Simulation summary

r2SCAN predicts that LiTiO(PO4) in Pnma has a mean atomic volume of 10.7 Å3/atom. In the lab, it shows a volume of 10.67 Å³/atom (diffraction).

r2SCAN with spin-orbit coupling, ΔSCF scaled to measurement gives ScLiCs2Br6 in No. 186 a Bi³⁺ ¹S_0 → ³P_1 absorption energy of 3.30 eV.

r2SCAN predicts that CsIF6 in No. 148 has a hole effective mass in the heaviest direction of 18.45 m_e, a vertical energy spacing from the valence band edge to the next band below of 2.37 eV, a smallest vertical gap to the next band up among states near the conduction band edge of 0.07 eV and a smallest separation ΔE_min to the next band for near-edge hole states of 2.24 eV.

r2SCAN+rVV10 predicts that TlSbO2 in No. 11 has a mean atomic volume of 20.5 Å3/atom.